VMnRh2 [Fm-3m] / r2SCAN / highest magnetic moment on any atom: 3.87 μ_B / saturation magnetization: 1.23 T / magnitude of the spin polarization at the Fermi level: 67 %
AgInCr4S8 [F-43m] / r2SCAN / highest magnetic moment on any atom: 2.78 μ_B / saturation magnetization: 0.52 T
PaNpO2F6 [R-3] / r2SCAN (remark: the magnetic order is undecided) / highest magnetic moment on any atom: 1.60 μ_B / saturation magnetization: 0.18 T / energy of the lowest non-ferromagnetic order relative to the ferromagnetic state: 0.2 meV per magnetic atom
Bi6Mn2Sr9O2 [P4mm, No. 99] / r2SCAN / highest magnetic moment on any atom: 4.38 μ_B / saturation magnetization: 0.00 T / magnitude of the spin polarization at the Fermi level: 0.0 % / energy of the lowest non-ferromagnetic order relative to the ferromagnetic state: -161 meV per magnetic atom
FeNaBr4 [P212121, No. 19] / r²SCAN+rVV10 / highest magnetic moment on any atom: 3.77 μ_B / saturation magnetization: 0.00 T / energy of the lowest non-ferromagnetic order relative to the ferromagnetic state: -11 meV per magnetic atom
Cr2V3Se6 [R-3] / r2SCAN / highest magnetic moment on any atom: 2.87 μ_B / saturation magnetization: 0.00 T / energy of the lowest non-ferromagnetic order relative to the ferromagnetic state: -105 meV per magnetic atom
NaCrS2 [R3m] / PBE / highest magnetic moment on any atom: 2.66 μ_B / saturation magnetization: 0.00 T / energy of the lowest non-ferromagnetic order relative to the ferromagnetic state: -9 meV per magnetic atom [lab value: NaCrS2 (O3-type layered, rhombohedral, R-3m): ordered moment 3 μB (for Cr, quoted experimental value)]
Fe4La2Sr2O11 [P4/mmm, No. 123] / r2SCAN / highest magnetic moment on any atom: 3.67 μ_B / saturation magnetization: 0.00 T / energy of the lowest non-ferromagnetic order relative to the ferromagnetic state: -343 meV per magnetic atom